Relaxed structures from a DFT study of Sr on Zn's site in ZnTe (F-43m)

They can include metastable forms and reference structures, such as a clean host or a free molecule. Learned potentials proposed many of the starting structures, and made any amorphous part.

A periodic cell (SrTe27Zn26), relaxed in r2SCAN+rVV10:
54
Lattice="9.1221 0 -9.1221 0 9.1221 -9.1221 9.1221 9.1221 0" pbc="T T T"
Zn 11.991 11.996 -18.209
Zn 15.097 15.115 -18.047
Te 10.333 10.367 -17.029
Te 13.543 13.546 -16.723
Te 16.565 16.561 -16.392
Zn 11.98 9.184 -15.384
Zn 9.156 12.001 -15.37
Zn 15.195 12.173 -15.203
Zn 12.161 15.197 -15.201
Zn 9.187 6.042 -15.083
Zn 6.053 9.184 -15.07
Te 13.54 10.649 -13.825
Te 10.636 13.554 -13.814
Te 16.716 13.669 -13.681
Te 13.682 16.705 -13.679
Te 10.681 7.631 -13.649
Te 7.635 10.685 -13.632
Zn 15.095 9.318 -12.269
Zn 9.314 15.125 -12.261
Zn 9.194 3.153 -12.194
Zn 6.097 6.087 -12.151
Zn 3.17 9.186 -12.19
Zn 12.161 12.174 -12.172
Zn 12.217 6.137 -12.119
Zn 9.14 9.137 -12.133
Zn 6.136 12.236 -12.106
Te 16.557 10.961 -10.811
Te 10.964 16.575 -10.792
Te 13.684 13.672 -10.653
Te 10.686 4.6 -10.614
Te 7.61 7.605 -10.633
Te 13.754 7.652 -10.581
Te 4.609 10.686 -10.607
Te 10.665 10.658 -10.614
Te 7.667 13.767 -10.573
Zn 6.05 3.158 -9.055
Zn 3.161 6.048 -9.062
Zn 9.138 6.111 -9.107
Zn 6.111 9.14 -9.105
Zn 12.197 9.182 -9.064
Zn 9.179 12.197 -9.066
Te 7.63 4.602 -7.559
Te 4.595 7.636 -7.565
Te 10.661 7.626 -7.583
Te 7.631 10.659 -7.58
Te 10.694 13.717 -7.554
Te 13.728 10.679 -7.548
Zn 3.094 3.086 -6.035
Zn 6.125 6.141 -6.029
Zn 9.18 9.182 -6.048
Te 4.611 4.608 -4.513
Te 7.659 7.658 -4.489
Te 10.7 10.68 -4.522
Sr 8.13 8.127 -0.979

A periodic cell (SrTe27Zn26, charge +2), relaxed in r2SCAN+rVV10:
54
Lattice="9.1221 0 -9.1221 0 9.1221 -9.1221 9.1221 9.1221 0" pbc="T T T"
Zn 12.033 12.028 -18.236
Te 10.51 10.406 -16.856
Te 13.579 13.508 -16.726
Te 16.025 16.524 -16.039
Zn 9.127 12.023 -15.33
Zn 12.129 9.17 -15.239
Zn 9.004 6.11 -14.958
Te 10.637 13.508 -13.788
Te 13.685 10.577 -13.681
Te 13.679 16.564 -13.687
Te 10.622 7.657 -13.639
Te 16.725 13.522 -13.581
Te 7.621 10.783 -13.534
Zn 12.185 12.122 -12.183
Zn 6.156 5.984 -12.088
Zn 12.115 6.116 -12.117
Zn 9.112 9.142 -12.094
Zn 15.241 9.168 -12.125
Zn 9.119 2.922 -12.04
Te 11.323 16.525 -11.343
Te 10.639 4.515 -10.633
Te 7.617 7.571 -10.625
Te 13.637 7.652 -10.623
Te 10.616 10.705 -10.612
Te 4.713 10.787 -10.614
Te 13.783 13.522 -10.643
Te 7.689 13.974 -10.552
Te 16.853 10.425 -10.514
Zn 3.287 6.113 -9.241
Zn 6.209 2.927 -9.13
Zn 9.13 6.035 -9.115
Zn 6.153 9.143 -9.127
Zn 12.108 9.144 -9.105
Zn 9.128 12.266 -9.115
Sr 9.099 16.928 -9.144
Zn 14.952 6.087 -9.017
Te 10.545 13.999 -7.701
Te 7.614 4.516 -7.604
Te 10.637 7.574 -7.61
Te 4.608 7.656 -7.621
Te 7.636 10.705 -7.624
Te 13.531 10.803 -7.631
Zn 12.089 5.969 -6.154
Zn 2.982 3.34 -6.142
Zn 6.129 6.116 -6.128
Zn 9.146 9.143 -6.135
Zn 6.064 12.122 -6.057
Zn 5.9 0.507 -5.914
Te 10.623 10.798 -4.711
Te 4.56 4.702 -4.562
Te 7.624 7.653 -4.606
Zn 9.224 6.085 -3.291
Zn 3.215 0.507 -3.212
Zn 6.132 3.318 -2.988

A periodic cell (SrTe27Zn26, charge +1, atomic moments summing to 0.7 μB), relaxed in r2SCAN+rVV10:
54
Lattice="9.1221 0 -9.1221 0 9.1221 -9.1221 9.1221 9.1221 0" pbc="T T T"
Te 10.546 10.486 -16.821
Te 13.572 13.57 -16.714
Te 16.191 16.459 -16.177
Zn 12.14 9.183 -15.227
Zn 15.189 12.173 -15.184
Zn 9.084 6.063 -15.024
Te 10.651 13.57 -13.793
Te 10.634 7.643 -13.656
Te 13.677 10.623 -13.687
Te 13.684 16.741 -13.684
Te 7.624 10.749 -13.608
Te 16.715 13.59 -13.587
Zn 12.181 12.173 -12.177
Zn 9.119 3.005 -12.074
Zn 6.101 6.087 -12.142
Zn 12.146 6.124 -12.133
Zn 9.114 9.157 -12.129
Zn 15.221 9.19 -12.145
Te 11.189 16.456 -11.176
Te 13.778 13.589 -10.652
Te 10.64 4.565 -10.634
Te 7.606 7.609 -10.638
Te 13.671 7.643 -10.624
Te 16.775 10.57 -10.586
Te 4.637 10.749 -10.617
Te 10.635 10.691 -10.628
Te 7.656 13.858 -10.586
Zn 3.22 6.063 -9.159
Sr 9.036 17.21 -9.202
Zn 6.169 3.008 -9.123
Zn 12.048 2.969 -9.105
Zn 15.02 6.049 -9.06
Zn 9.125 6.092 -9.118
Zn 6.117 9.158 -9.127
Zn 12.14 9.157 -9.105
Zn 9.131 12.224 -9.112
Te 7.61 4.565 -7.602
Te 4.59 7.643 -7.607
Te 10.644 7.609 -7.601
Te 7.618 10.691 -7.605
Te 13.614 10.751 -7.616
Te 10.598 13.859 -7.646
Zn 9.139 2.967 -6.195
Zn 3.018 3.212 -6.103
Zn 6.113 6.125 -6.095
Zn 12.148 6.082 -6.095
Zn 9.141 9.156 -6.102
Zn 5.963 0.315 -5.957
Te 4.565 4.653 -4.557
Te 7.623 7.643 -4.57
Te 10.63 10.748 -4.627
Zn 3.168 0.312 -3.155
Zn 9.183 6.047 -3.222
Zn 6.11 3.211 -3.011

A periodic cell (SrTe27Zn26, charge +1, atomic moments summing to 0.7 μB), relaxed in r2SCAN+rVV10 with forces of up to 0.10 eV/Å left:
54
Lattice="9.1221 0 -9.1221 0 9.1221 -9.1221 9.1221 9.1221 0" pbc="T T T"
Te 10.481 10.454 -16.861
Te 13.543 13.566 -16.706
Te 16.2 16.474 -16.181
Zn 12.089 9.189 -15.255
Zn 15.176 12.182 -15.178
Zn 9.082 6.083 -15.025
Te 10.633 13.568 -13.794
Te 13.634 10.631 -13.714
Te 13.659 16.743 -13.677
Te 10.625 7.654 -13.641
Te 7.606 10.753 -13.599
Te 16.693 13.618 -13.594
Zn 15.179 9.22 -12.161
Zn 12.17 12.18 -12.173
Zn 9.117 3.055 -12.091
Zn 6.08 6.101 -12.13
Zn 12.143 6.147 -12.115
Zn 9.104 9.17 -12.12
Te 11.161 16.47 -11.131
Te 10.631 4.588 -10.618
Te 7.589 7.627 -10.629
Te 13.67 7.668 -10.606
Te 10.625 10.705 -10.622
Te 16.707 10.664 -10.631
Te 4.618 10.754 -10.608
Te 13.745 13.613 -10.641
Te 7.644 13.866 -10.57
Sr 8.867 17.252 -9.352
Zn 12.014 2.958 -9.096
Zn 6.134 3.057 -9.094
Zn 3.199 6.084 -9.126
Zn 9.106 6.111 -9.107
Zn 6.104 9.175 -9.113
Zn 12.128 9.181 -9.092
Zn 9.131 12.238 -9.098
Zn 14.995 6.05 -9.035
Te 7.6 4.589 -7.576
Te 10.626 7.631 -7.592
Te 4.583 7.658 -7.591
Te 7.608 10.708 -7.597
Te 13.609 10.76 -7.6
Te 10.593 13.863 -7.625
Zn 9.126 2.955 -6.2
Zn 3.008 3.216 -6.089
Zn 12.125 6.09 -6.092
Zn 6.104 6.151 -6.064
Zn 9.129 9.181 -6.087
Zn 5.947 0.305 -5.941
Te 10.623 10.759 -4.607
Te 4.553 4.663 -4.541
Te 7.62 7.667 -4.54
Zn 9.184 6.046 -3.212
Zn 3.15 0.302 -3.137
Zn 6.097 3.218 -2.997

A periodic cell (SrTe27Zn26), relaxed in r2SCAN+rVV10 with forces of up to 0.11 eV/Å left:
54
Lattice="9.1221 0 -9.1221 0 9.1221 -9.1221 9.1221 9.1221 0" pbc="T T T"
Te 10.602 10.622 -16.748
Te 13.615 13.616 -16.712
Te 16.346 16.368 -16.286
Zn 12.142 9.178 -15.22
Zn 15.214 12.184 -15.189
Zn 12.185 15.229 -15.19
Zn 9.184 6.033 -15.083
Te 10.662 7.636 -13.653
Te 7.619 10.694 -13.651
Te 13.663 10.654 -13.706
Te 10.66 13.632 -13.743
Te 13.684 16.778 -13.677
Te 16.739 13.652 -13.637
Zn 9.172 3.094 -12.158
Zn 6.09 6.113 -12.18
Zn 15.189 9.185 -12.185
Zn 12.173 12.179 -12.159
Zn 12.183 6.128 -12.13
Zn 9.117 9.15 -12.138
Te 11.026 16.447 -10.962
Te 16.624 10.82 -10.756
Te 13.735 13.659 -10.655
Te 10.664 4.594 -10.62
Te 7.6 7.615 -10.636
Te 13.708 7.638 -10.615
Te 4.592 10.7 -10.619
Te 10.652 10.662 -10.629
Te 7.64 13.744 -10.614
Sr 8.908 17.686 -9.257
Zn 12.111 3.014 -9.095
Zn 6.094 3.107 -9.097
Zn 3.175 6.04 -9.095
Zn 15.103 6.012 -9.1
Zn 9.13 6.116 -9.112
Zn 6.093 9.151 -9.117
Zn 12.171 9.156 -9.096
Zn 9.143 12.191 -9.102
Te 7.617 4.595 -7.582
Te 4.583 7.633 -7.582
Te 10.657 7.62 -7.588
Te 7.617 10.664 -7.594
Te 13.691 10.696 -7.601
Te 10.662 13.732 -7.605
Zn 9.139 3.03 -6.114
Zn 3.065 3.105 -6.077
Zn 6.108 6.126 -6.062
Zn 9.15 9.16 -6.075
Zn 6.029 0.117 -5.998
Te 10.661 10.694 -4.568
Te 4.577 4.61 -4.543
Te 7.63 7.637 -4.542
Zn 3.129 0.123 -3.091
Zn 9.163 6.04 -3.134
Zn 6.105 3.114 -3.016

A periodic cell (SrTe27Zn26), relaxed in r2SCAN+rVV10:
54
Lattice="9.1221 0 -9.1221 0 9.1221 -9.1221 9.1221 9.1221 0" pbc="T T T"
Te 10.591 10.6 -16.777
Te 13.604 13.621 -16.717
Te 16.372 16.386 -16.316
Zn 12.133 9.178 -15.233
Zn 15.201 12.189 -15.197
Zn 9.171 6.022 -15.08
Te 10.649 13.624 -13.758
Te 10.657 7.633 -13.664
Te 7.622 10.694 -13.664
Te 13.651 10.658 -13.715
Te 13.681 16.781 -13.684
Te 16.72 13.653 -13.636
Zn 9.152 3.099 -12.151
Zn 6.074 6.116 -12.169
Zn 9.121 9.152 -12.152
Zn 15.176 9.198 -12.189
Zn 12.169 12.189 -12.164
Zn 12.178 6.124 -12.142
Te 11.048 16.388 -10.991
Te 16.618 10.814 -10.747
Te 10.657 4.598 -10.626
Te 7.598 7.623 -10.645
Te 13.702 7.638 -10.626
Te 4.579 10.693 -10.622
Te 10.649 10.664 -10.636
Te 7.624 13.731 -10.618
Te 13.731 13.652 -10.644
Sr 8.92 17.663 -9.326
Zn 12.102 3.016 -9.103
Zn 6.093 3.099 -9.09
Zn 3.165 6.022 -9.072
Zn 15.097 6.019 -9.101
Zn 9.125 6.125 -9.119
Zn 6.09 9.152 -9.122
Zn 12.171 9.16 -9.105
Zn 9.135 12.184 -9.108
Te 7.618 4.598 -7.585
Te 4.581 7.632 -7.585
Te 10.649 7.629 -7.595
Te 7.607 10.664 -7.595
Te 13.688 10.688 -7.598
Te 10.652 13.71 -7.592
Zn 9.143 3.016 -6.14
Zn 3.056 3.083 -6.066
Zn 6.103 6.124 -6.064
Zn 12.171 6.113 -6.072
Zn 9.138 9.161 -6.074
Zn 6.035 0.108 -6.005
Te 10.644 10.687 -4.556
Te 4.572 4.603 -4.548
Te 7.619 7.64 -4.54
Zn 3.114 0.108 -3.087
Zn 9.141 6.02 -3.142
Zn 6.095 3.097 -3.025

A periodic cell (SrTe64Zn63), relaxed in r2SCAN+rVV10:
128
Lattice="-12.1628 0 12.1628 0 12.1628 12.1628 -12.1628 12.1628 0" pbc="T T T"
Zn -3.138 3.149 0.025
Zn -9.013 9.024 0.02
Zn -6.087 3.046 3.047
Zn -9.114 6.074 3.047
Zn -3.138 0.021 3.157
Zn -12.142 9.021 3.152
Te -4.562 4.564 4.565
Te -7.599 7.602 4.563
Te -10.646 10.633 4.559
Te -13.692 13.683 4.564
Zn -0.04 5.974 5.968
Zn -6.2 12.134 5.965
Zn -9.17 15.162 6.014
Zn -9.114 3.047 6.074
Zn -3.044 3.044 6.086
Zn -6.077 6.091 6.086
Zn -9.128 9.123 6.08
Zn -3.032 9.14 6.106
Zn -12.187 12.14 6.072
Te -7.598 4.564 7.602
Te -10.65 7.591 7.591
Te -4.552 7.61 7.611
Te -13.707 10.617 7.585
Te -7.603 10.632 7.61
Te -16.734 13.678 7.593
Te -10.661 13.663 7.593
Te -13.694 16.726 7.616
Zn -9.009 0.023 9.027
Zn -12.137 3.147 9.027
Zn -6.078 3.044 9.12
Zn -9.125 6.087 9.117
Zn -3.026 6.115 9.138
Zn -12.184 9.106 9.106
Zn -6.057 9.138 9.132
Zn -15.22 12.144 9.105
Zn -9.138 12.157 9.118
Zn -12.171 15.19 9.118
Zn -6.134 15.204 9.095
Zn -9.124 18.197 9.096
Te -10.642 4.561 10.633
Te -13.706 7.581 10.62
Te -7.602 7.613 10.631
Te -16.741 10.617 10.619
Te -10.66 10.627 10.628
Te -19.763 13.683 10.635
Te -13.698 13.665 10.628
Te -7.609 13.668 10.643
Te -16.712 16.726 10.633
Te -10.654 16.715 10.642
Te -4.504 10.662 10.67
Te -13.655 19.826 10.673
Sr -0.992 11.167 11.179
Zn -6.2 5.97 12.127
Zn -12.186 6.072 12.14
Zn -15.22 9.107 12.142
Zn -18.254 12.141 12.139
Zn -12.177 12.152 12.149
Zn -9.139 9.12 12.156
Zn -6.077 12.181 12.182
Zn -21.457 15.037 12.179
Zn -15.208 15.191 12.156
Zn -9.126 15.2 12.164
Zn -12.146 18.25 12.18
Zn -6.09 18.23 12.166
Zn -15.339 21.158 12.348
Te -23.08 13.424 13.413
Te -19.879 16.613 13.627
Te -13.693 4.562 13.684
Te -16.735 7.591 13.676
Te -10.662 7.59 13.665
Te -19.767 10.635 13.68
Te -13.698 10.627 13.666
Te -7.61 10.639 13.672
Te -16.733 13.664 13.665
Te -10.653 13.669 13.673
Te -4.562 13.689 13.698
Te -13.684 16.715 13.673
Te -7.606 16.715 13.686
Te -16.87 19.618 13.705
Te -10.63 19.76 13.695
Te -13.891 22.596 14.011
Zn -21.462 12.189 15.028
Zn -24.311 15.04 15.036
Zn -9.169 6.018 15.16
Zn -15.209 6.088 15.201
Zn -18.246 9.124 15.198
Zn -12.171 9.12 15.187
Zn -6.133 9.096 15.205
Zn -15.208 12.158 15.188
Zn -9.126 12.165 15.2
Zn -18.312 15.162 15.157
Zn -12.162 15.2 15.2
Zn -15.23 18.196 15.204
Te -19.88 13.627 16.61
Te -22.865 16.617 16.615
Te -13.696 7.615 16.724
Te -16.717 10.633 16.723
Te -10.654 10.639 16.717
Te -13.683 13.669 16.717
Te -7.605 13.681 16.72
Te -16.787 16.677 16.679
Te -10.639 16.715 16.719
Te -19.81 19.701 16.681
Te -13.72 19.683 16.754
Te -16.799 22.762 16.755
Zn -9.123 9.098 18.195
Zn -12.145 12.181 18.25
Zn -6.092 12.166 18.237
Zn -15.23 15.204 18.193
Zn -18.274 18.216 18.216
Zn -12.159 18.228 18.237
Zn -15.227 21.257 18.23
Te -16.868 13.703 19.621
Te -22.786 19.621 19.622
Te -19.812 16.677 19.703
Te -13.722 16.742 19.693
Te -16.751 19.729 19.737
Te -19.737 22.763 19.693
Te -13.657 10.664 19.823
Te -10.627 13.689 19.763
Zn -15.335 12.345 21.154
Zn -24.142 21.163 21.154
Zn -15.226 18.226 21.261
Zn -18.258 21.257 21.261
Te -13.892 14.004 22.598
Te -22.484 22.603 22.604
Te -16.797 16.744 22.765
Te -19.737 19.685 22.768

A periodic cell (SrTe27Zn26), relaxed in HSE06:
54
Lattice="9.1221 0 -9.1221 0 9.1221 -9.1221 9.1221 9.1221 0" pbc="T T T"
Zn 11.985 11.992 -18.209
Zn 15.084 15.103 -18.031
Te 10.33 10.362 -17.031
Te 13.536 13.536 -16.715
Te 16.557 16.556 -16.393
Zn 11.974 9.181 -15.39
Zn 9.155 11.996 -15.376
Zn 15.199 12.171 -15.202
Zn 12.161 15.2 -15.202
Zn 9.19 6.046 -15.086
Zn 6.053 9.19 -15.074
Te 13.53 10.654 -13.834
Te 10.646 13.542 -13.824
Te 16.717 13.67 -13.682
Te 13.682 16.705 -13.681
Te 10.684 7.63 -13.643
Te 7.633 10.69 -13.628
Zn 15.087 9.338 -12.279
Zn 9.331 15.111 -12.276
Zn 9.193 3.15 -12.191
Zn 6.095 6.087 -12.151
Zn 3.167 9.191 -12.189
Zn 12.162 12.172 -12.168
Zn 12.226 6.143 -12.115
Zn 9.139 9.138 -12.132
Zn 6.141 12.246 -12.103
Te 16.558 10.952 -10.807
Te 10.963 16.567 -10.8
Te 13.682 13.673 -10.652
Te 10.689 4.605 -10.617
Te 7.611 7.605 -10.634
Te 13.781 7.655 -10.583
Te 4.615 10.692 -10.61
Te 10.662 10.657 -10.61
Te 7.667 13.791 -10.574
Zn 6.054 3.155 -9.054
Zn 3.158 6.051 -9.058
Zn 9.137 6.11 -9.107
Zn 6.112 9.139 -9.106
Zn 12.2 9.174 -9.071
Zn 9.172 12.201 -9.073
Te 7.627 4.606 -7.555
Te 4.601 7.632 -7.559
Te 10.659 7.629 -7.584
Te 7.635 10.659 -7.582
Te 13.721 10.677 -7.554
Te 10.69 13.711 -7.558
Zn 3.091 3.085 -6.036
Zn 6.13 6.145 -6.019
Zn 9.172 9.175 -6.045
Te 4.611 4.609 -4.513
Te 7.659 7.658 -4.463
Te 10.693 10.677 -4.526
Sr 8.139 8.137 -0.971

A periodic cell (SrTe27Zn26, charge +1, net moment 1 μB), relaxed in HSE06 with forces of up to 0.14 eV/Å left:
54
Lattice="9.1221 0 -9.1221 0 9.1221 -9.1221 9.1221 9.1221 0" pbc="T T T"
Te 10.533 10.472 -16.834
Te 13.585 13.558 -16.712
Te 16.156 16.469 -16.148
Zn 12.132 9.178 -15.235
Zn 15.193 12.146 -15.185
Zn 9.063 6.072 -14.998
Te 10.652 13.558 -13.781
Te 10.632 7.651 -13.65
Te 13.679 10.6 -13.687
Te 13.683 16.701 -13.682
Te 7.619 10.764 -13.584
Te 16.718 13.57 -13.589
Zn 12.18 12.146 -12.173
Zn 9.116 2.971 -12.057
Zn 6.114 6.056 -12.128
Zn 12.138 6.124 -12.128
Zn 9.112 9.156 -12.121
Zn 15.229 9.18 -12.135
Te 11.217 16.469 -11.209
Te 10.64 4.552 -10.632
Te 7.607 7.603 -10.636
Te 13.662 7.646 -10.622
Te 16.813 10.507 -10.55
Te 10.627 10.692 -10.62
Te 4.662 10.767 -10.62
Te 13.775 13.569 -10.648
Te 7.676 13.903 -10.567
Zn 3.245 6.073 -9.18
Sr 9.085 17.164 -9.161
Zn 6.186 2.974 -9.127
Zn 12.05 2.955 -9.105
Zn 9.124 6.079 -9.119
Zn 6.124 9.157 -9.129
Zn 12.133 9.155 -9.104
Zn 9.132 12.236 -9.112
Zn 15.003 6.059 -9.048
Te 10.577 13.909 -7.667
Te 7.613 4.552 -7.602
Te 10.64 7.602 -7.604
Te 4.596 7.651 -7.61
Te 7.627 10.693 -7.614
Te 13.59 10.768 -7.615
Zn 9.138 2.953 -6.191
Zn 3 3.255 -6.12
Zn 6.117 6.124 -6.104
Zn 12.134 6.053 -6.109
Zn 9.142 9.154 -6.109
Zn 5.943 0.354 -5.939
Te 10.632 10.765 -4.651
Te 4.565 4.664 -4.557
Te 7.623 7.647 -4.579
Zn 3.186 0.354 -3.173
Zn 9.196 6.058 -3.24
Zn 6.129 3.255 -2.992

A periodic cell (SrTe27Zn26, charge +2), relaxed in HSE06:
54
Lattice="9.1221 0 -9.1221 0 9.1221 -9.1221 9.1221 9.1221 0" pbc="T T T"
Te 10.509 10.395 -16.857
Te 13.574 13.485 -16.734
Te 15.944 16.523 -15.952
Zn 9.115 12.014 -15.343
Zn 12.13 9.156 -15.237
Zn 9.001 6.096 -14.92
Te 10.631 13.486 -13.793
Te 13.681 10.566 -13.685
Te 13.681 16.512 -13.686
Te 10.617 7.658 -13.632
Te 16.733 13.493 -13.578
Te 7.622 10.809 -13.508
Zn 12.184 12.107 -12.183
Zn 6.184 5.935 -12.059
Zn 12.116 6.117 -12.115
Zn 9.11 9.145 -12.09
Zn 15.234 9.155 -12.131
Te 11.413 16.523 -11.423
Te 10.634 4.519 -10.635
Te 7.612 7.572 -10.631
Te 13.633 7.655 -10.618
Te 10.609 10.711 -10.608
Te 4.739 10.812 -10.616
Te 13.787 13.492 -10.634
Te 16.849 10.402 -10.517
Te 7.707 14.026 -10.536
Zn 3.325 6.098 -9.244
Zn 6.223 2.904 -9.121
Zn 9.125 6.037 -9.119
Zn 6.157 9.146 -9.13
Zn 12.097 9.146 -9.109
Zn 9.126 12.278 -9.118
Sr 9.106 16.909 -9.138
Zn 14.919 6.084 -9.005
Te 10.533 14.04 -7.712
Te 7.611 4.519 -7.609
Te 10.636 7.573 -7.61
Te 4.615 7.657 -7.625
Te 7.64 10.711 -7.631
Te 13.508 10.819 -7.631
Zn 2.969 3.371 -6.154
Zn 12.061 5.929 -6.184
Zn 6.132 6.117 -6.125
Zn 9.141 9.145 -6.145
Zn 6.063 12.107 -6.058
Zn 5.92 0.586 -5.927
Te 10.621 10.815 -4.733
Te 4.56 4.704 -4.562
Te 7.629 7.656 -4.609
Zn 9.238 6.082 -3.324
Zn 3.2 0.586 -3.195
Zn 6.149 3.365 -2.972
Zn 0.003 2.902 -2.902
Zn 2.899 2.894 -0.004

A periodic cell (SrTe27Zn26, charge +1, net moment 1 μB), relaxed in DD-RSH-CAM:
54
Lattice="9.1221 0 -9.1221 0 9.1221 -9.1221 9.1221 9.1221 0" pbc="T T T"
Te 10.484 10.402 -16.883
Te 13.553 13.531 -16.717
Te 16.139 16.501 -16.132
Zn 12.115 9.179 -15.252
Zn 15.187 12.155 -15.179
Zn 9.046 6.077 -14.978
Te 10.648 13.532 -13.813
Te 13.672 10.6 -13.693
Te 13.681 16.711 -13.685
Te 10.631 7.656 -13.647
Te 7.624 10.782 -13.57
Te 16.719 13.552 -13.566
Zn 12.185 12.156 -12.18
Zn 6.111 6.057 -12.132
Zn 12.142 6.13 -12.125
Zn 9.111 9.157 -12.118
Zn 15.231 9.192 -12.132
Zn 9.118 2.952 -12.036
Te 11.233 16.5 -11.228
Te 10.643 4.554 -10.632
Te 7.606 7.599 -10.637
Te 13.665 7.656 -10.618
Te 10.627 10.707 -10.621
Te 4.675 10.784 -10.615
Te 13.798 13.552 -10.646
Te 7.684 13.947 -10.558
Te 16.841 10.468 -10.522
Zn 3.266 6.078 -9.197
Sr 9.052 17.036 -9.192
Zn 12.017 2.917 -9.108
Zn 6.208 2.955 -9.124
Zn 9.126 6.076 -9.117
Zn 6.127 9.158 -9.129
Zn 12.131 9.161 -9.103
Zn 9.132 12.247 -9.111
Zn 14.973 6.055 -9.027
Te 10.568 13.959 -7.676
Te 7.613 4.554 -7.598
Te 10.643 7.604 -7.602
Te 4.598 7.655 -7.61
Te 7.626 10.706 -7.613
Te 13.577 10.791 -7.618
Zn 9.136 2.914 -6.225
Zn 2.986 3.288 -6.134
Zn 6.121 6.13 -6.099
Zn 12.135 6.052 -6.109
Zn 9.143 9.16 -6.111
Zn 5.936 0.4 -5.933
Te 10.629 10.787 -4.664
Te 4.564 4.674 -4.557
Te 7.627 7.657 -4.575
Zn 9.217 6.053 -3.269
Zn 3.193 0.399 -3.18
Zn 6.14 3.284 -2.982

A periodic cell (SrTe27Zn26), relaxed in DD-RSH-CAM with forces of up to 0.13 eV/Å left:
54
Lattice="9.1221 0 -9.1221 0 9.1221 -9.1221 9.1221 9.1221 0" pbc="T T T"
Zn 11.955 11.96 -18.205
Zn 15.075 15.093 -18.014
Te 10.263 10.297 -17.099
Te 13.516 13.516 -16.721
Te 16.555 16.556 -16.377
Zn 11.942 9.185 -15.423
Zn 9.16 11.963 -15.407
Zn 15.197 12.171 -15.201
Zn 12.162 15.197 -15.201
Zn 9.201 6.048 -15.076
Zn 6.055 9.204 -15.064
Te 13.511 10.648 -13.855
Te 10.64 13.521 -13.845
Te 16.713 13.669 -13.681
Te 13.681 16.702 -13.682
Te 10.699 7.638 -13.636
Te 7.641 10.705 -13.619
Zn 15.079 9.353 -12.286
Zn 9.35 15.1 -12.285
Zn 9.207 3.159 -12.188
Zn 6.093 6.085 -12.153
Zn 3.177 9.205 -12.187
Zn 12.163 12.172 -12.171
Zn 12.243 6.151 -12.107
Zn 9.138 9.136 -12.133
Zn 6.149 12.263 -12.095
Te 16.557 10.972 -10.808
Te 10.979 16.566 -10.802
Te 13.683 13.672 -10.656
Te 10.704 4.614 -10.609
Te 7.608 7.603 -10.636
Te 13.799 7.665 -10.572
Te 4.624 10.707 -10.602
Te 10.663 10.658 -10.612
Te 7.676 13.811 -10.565
Zn 9.135 6.109 -9.109
Zn 6.111 9.137 -9.107
Zn 12.199 9.171 -9.073
Zn 9.169 12.2 -9.076
Zn 6.055 3.164 -9.04
Zn 3.168 6.053 -9.046
Te 10.659 7.626 -7.585
Te 7.632 10.66 -7.582
Te 13.72 10.678 -7.553
Te 10.688 13.714 -7.559
Te 7.635 4.615 -7.54
Te 4.608 7.641 -7.545
Zn 3.088 3.085 -6.037
Zn 6.138 6.153 -6.002
Zn 9.17 9.171 -6.046
Te 4.609 4.608 -4.514
Te 10.693 10.678 -4.527
Te 7.67 7.667 -4.444
Sr 8.143 8.134 -0.968

A periodic cell (SrTe27Zn26, charge +1, net moment 1 μB), relaxed in DD-RSH-CAM:
54
Lattice="9.1221 0 -9.1221 0 9.1221 -9.1221 9.1221 9.1221 0" pbc="T T T"
Te 10.501 10.43 -16.867
Te 13.572 13.544 -16.71
Te 16.141 16.479 -16.134
Zn 12.125 9.177 -15.242
Zn 15.192 12.144 -15.184
Zn 9.055 6.072 -14.986
Te 10.655 13.544 -13.794
Te 10.633 7.657 -13.651
Te 13.679 10.6 -13.687
Te 13.683 16.705 -13.682
Te 7.623 10.778 -13.566
Te 16.716 13.557 -13.576
Zn 12.18 12.144 -12.175
Zn 6.113 6.056 -12.129
Zn 12.14 6.127 -12.129
Zn 9.113 9.155 -12.117
Zn 15.234 9.18 -12.13
Zn 9.119 2.954 -12.044
Te 11.231 16.478 -11.225
Te 13.788 13.556 -10.65
Te 10.643 4.555 -10.634
Te 7.607 7.6 -10.636
Te 13.664 7.653 -10.622
Te 10.624 10.699 -10.617
Te 4.679 10.781 -10.616
Te 7.69 13.943 -10.552
Te 16.843 10.469 -10.52
Zn 3.258 6.073 -9.187
Sr 9.084 17.062 -9.159
Zn 12.036 2.936 -9.108
Zn 6.2 2.957 -9.124
Zn 9.125 6.076 -9.119
Zn 6.128 9.156 -9.127
Zn 12.129 9.155 -9.106
Zn 9.131 12.245 -9.113
Zn 14.99 6.057 -9.04
Te 10.563 13.949 -7.681
Te 7.611 4.555 -7.598
Te 10.642 7.6 -7.603
Te 4.595 7.656 -7.609
Te 7.629 10.699 -7.616
Te 13.573 10.781 -7.619
Zn 9.135 2.933 -6.206
Zn 2.985 3.284 -6.135
Zn 6.117 6.127 -6.101
Zn 12.135 6.052 -6.109
Zn 9.141 9.153 -6.113
Zn 5.935 0.382 -5.931
Te 10.628 10.779 -4.668
Te 4.564 4.666 -4.557
Te 7.623 7.654 -4.577
Zn 9.203 6.056 -3.253
Zn 3.195 0.382 -3.181
Zn 6.144 3.284 -2.978
